Simulation summary

Within PET-MAD-S 1.6 (machine-learned potential), tetragonal Sr4Sb2S (I4/mmm) is found to have a V/N of 37 Å³ per atom.
Within DFT-PBEsol, orthorhombic Rh2GeAs (Pmc21) is found to have a V/N of 15 Å³ per atom.
tetragonal LiHg2AlSe4 (I-42m) was studied in DFT-PBEsol, where its V/N equals 26 Å³ per atom.
Within PBEsol+D3, cubic Xe (Fm-3m) (at a pressure of 8 GPa) is found to have a V/N of 35 Å³ per atom.
YGa2 (I41/amd) was studied in DFT-PBEsol, where its V/N equals 20 Å³ per atom. When YGa2 (P6/mmm) is measured, the volume is 21.05 Å³/atom (diffraction).
Within PET-OMat-S (machine-learned potential), tetragonal Cr3Pt4 (I4/mmm) is found to have a V/N of 14 Å³ per atom.
monoclinic Ti4CoSe8 (C2/m) was studied in DFT-r2SCAN, where its V/N equals 20 Å³ per atom.
Within Stillinger-Weber (force field), orthorhombic Hg4SSe3 (Pmm2) is found to have a V/N of 27 Å³ per atom.
Within vdW-DF-C09, cubic ZnNbF6 (Fm-3m) is found to have a V/N of 16 Å³ per atom.
tetragonal Ba6Bi3N2 (I4/mmm) (+1% [110] uniaxial strain) was studied in PET-MAD-S 1.6 (machine-learned potential), where its V/N equals 38 Å³ per atom.
Within DFT-HSE06, rhombohedral Cd3HgTe4 (R3m) is found to have a V/N of 35 Å³ per atom.
hexagonal Hf6Sb2As (P-62m) was studied in HISS+SOC, where its V/N equals 21 Å³ per atom.
Within DFT-PBEsol, Pd2Si (P-62m) (-2% biaxial strain in the (10-10) plane) is found to have a V/N of 14 Å³ per atom. In experiments on unstrained Pd2Si (P-62m), the volume is 13.94 Å³/atom (diffraction).
Within vdW-DF-cx, tetragonal CsRb2AsO4 (I-42m) is found to have a V/N of 22 Å³ per atom.
Within PET-MAD-S 1.6+D3(BJ) (machine-learned potential), SrMgZnF6 (P312) (-1% biaxial strain in the (0001) plane) is found to have a V/N of 14 Å³ per atom.
Within MACE-MPA-0 (machine-learned potential), ScU3Cu8Si8 (I4mm) (+3% biaxial strain in the (001) plane) is found to have a V/N of 16 Å³ per atom.
trigonal NiCuAl4 (P3m1) was studied in DFT-r2SCAN, where its V/N equals 14 Å³ per atom.
Within HSEsol, tetragonal Sc5Sb4Te (I4/m) is found to have a V/N of 24 Å³ per atom.
Hf2C (P-3m1) was studied in DFT-r2SCAN, where its V/N equals 16 Å³ per atom.
trigonal Ti3MoAl2 (P-3m1) was studied in DFT-PBEsol, where its V/N equals 16 Å³ per atom.
monoclinic C7H5F2NO (P21) (at a pressure of 6 GPa) was studied in DFT (LDA), where its V/N equals 8 Å³ per atom. As measured, C7H5F2NO (P21) at ambient pressure has a volume of 10.34 Å³/atom (123 K, diffraction).
monoclinic BaSrAg2Au2Sn2Se8 (P2) ((001)-plane biaxial strain: +2%) was studied in DFT-HSE06, where its V/N equals 29 Å³ per atom.
Within SevenNet-l3i5 (machine-learned potential), tetragonal BaV2PbO6 (P4/mmm) is found to have a V/N of 13 Å³ per atom.
Within DFT-PBEsol, Pb3Mg2Sn3S8 (Cm) is found to have a V/N of 23 Å³ per atom.